Computed values

compound  symmetry  case  method  result  lab value
tetragonal OSZn₂  I4̄2d  -  HSE  calculated VBM–CBM gap 2.56 eV  ZnO0.5S0.5 (alloy): band gap 2.6 eV (film)
tetragonal AuCdRhZn₃  I4/mmm  -  GGA-PBEsol  bulk modulus B0 127 GPa  -
hexagonal NPTi₂  P6₃/mmc  -  DFT-LDA  ΔEf -1.74 eV per atom  -
Zn2SeTe  R3m  -  mBEEF  cell volume per atom 25.9 Å³ per atom  -
MgZnTe2  P-4m2  1 + 1 superlattice  GGA-PBEsol  cell volume per atom 30.6 Å³ per atom  -
monoclinic NbSb₄  C2/c  -  r²SCAN  lowest zone-center optical phonon frequency (negative if imaginary) 55.40 cm^-1  -
tetragonal AgBHg₂S₄  I4̄  -  PET-OMat-S (machine-learned potential)  cell volume per atom 21.4 Å³ per atom  -
rhombohedral Pb₃SnTe₄  R3̄m  -  GFN1-xTB (tight binding)  cell volume per atom 28.9 Å³ per atom  -
Ga2AlBi3  Pmm2  -  GGA-PBEsol  DOS within ~0.4 eV of EF 0.103 states/eV per atom; modulus of rigidity (Hill average) 20.74 GPa; Hill-averaged Young's modulus 53.45 GPa; Poisson's ratio (Voigt–Reuss–Hill average) 0.289; longitudinal wave velocity of the polycrystalline aggregate 3.183 km s⁻¹; transverse sound velocity vt of the polycrystalline aggregate 1.735 km s⁻¹  -
monoclinic Cu2GeS3  Cc  -0.75% biaxial strain in the (001) plane  HISS  calculated smallest direct gap 2.022 eV; E(ε) − E(0) 1.082 meV/atom; average in-plane normal stress (+ tensile, − compressive) -1.238 GPa  unstrained Cu2GeS3 (Cc): band gap 1.59 eV (exciton photoluminescence)
L12 MgPt₃  -  -  rSCAN  ΔEf -0.61 eV per atom  formation enthalpy -178 kJ/mol (powder, 298 K, solution calorimetry in tin)
rhombohedral Cd₂HgS₂Se  R3m  -  HISS+SOC  CBM effective mass 0.12 mₑ  -
hexagonal Cd₂La  P6/mmm  -  r²SCAN  DOS within ~0.2 eV of EF 0.727 states/eV per atom; mean carrier speed at the Fermi energy 5.138 10⁵ m/s; Drude plasma energy ħω_p averaged over directions 4.521 eV; Drude ħω_p (ab-plane component) 3.782 eV; intraband plasma energy for polarisation parallel to the c axis 5.720 eV; ρ0λ averaged over transport directions 13.19 10⁻¹⁶ Ω m²  -
SnSi3  Cm  -  HISS  calculated VBM–CBM gap 1.05 eV  -
rhombohedral BeHgS₂  R3m  -  PBE0  calculated smallest direct gap 2.554 eV  -
trigonal O₃Sb₂  P31c  -  HSE  cell volume per atom 17.2 Å³ per atom  O3Sb2 (Fd-3m): volume 17.34 Å³/atom (diffraction)